Simulation summary

behierite (BTaO$_{4}$) by r2SCAN -> volume 8.8 Å³/atom; vs observed: volume = 8.82 Å³/atom (diffraction)
Se5 V2 (I4/mmm), at 4 GPa by PBEsol -> volume 30.5 Å³/atom
Hf4 Zn3 (P6/mmm) by PBEsol -> volume 17.7 Å³/atom
C1 Ge3 (P3m1), +2.4% equibiaxial strain in (10$\bar{1}$0) by PET-OMAD-S (machine-learned potential) -> volume 17.3 Å³/atom
SZO (Imma) by rigid-ion Morse (force field) -> volume 14.1 Å³/atom; vs observed: SrZrO3 (Pnma): volume = 13.79 Å³/atom (diffraction)
copper antimony ditelluride (R$\bar{3}$m) by r²SCAN+SOC -> volume 25.7 Å³/atom
SnPbSi6 (P-42m) by r2SCAN -> volume 23.8 Å³/atom
Co1 Cu1 Ti2 (Pm) by PBE -> volume 13.8 Å³/atom
In2 Li1 Mg2 Ni3 (P$\bar{4}$m2) by PBEsol (remark: doubtful: the cell isn't fully relaxed) -> volume 14.9 Å³/atom
Ba2 O6 Ti1 Zr1 (Fm$\bar{3}$m) by r2SCAN -> volume 13.8 Å³/atom
Ge1 Si3 Sn2 (Cm), -1.5% uniaxial strain parallel to [001] by PBEsol -> volume 24.6 Å³/atom
Co1 Fe4 Ni2 Pd1 (Amm2), +3% equibiaxial strain in (001) by PET-OMat-S (machine-learned potential) -> volume 12.4 Å³/atom
Ge1 Pt2 Si1 (Pmc2$_{1}$), +1.5% equibiaxial strain in (001) by PBE -> volume 16.4 Å³/atom
C1 N1 Ru1 W1 (Pmm2) by MS2 -> volume 10.0 Å³/atom
Lu1 O7 Si2 Y1 (C2/c) by PBEsol -> volume 12.8 Å³/atom
Bi2 Na1 (Fd$\bar{3}$m) by PET-OMAD-S (machine-learned potential) -> volume 33.1 Å³/atom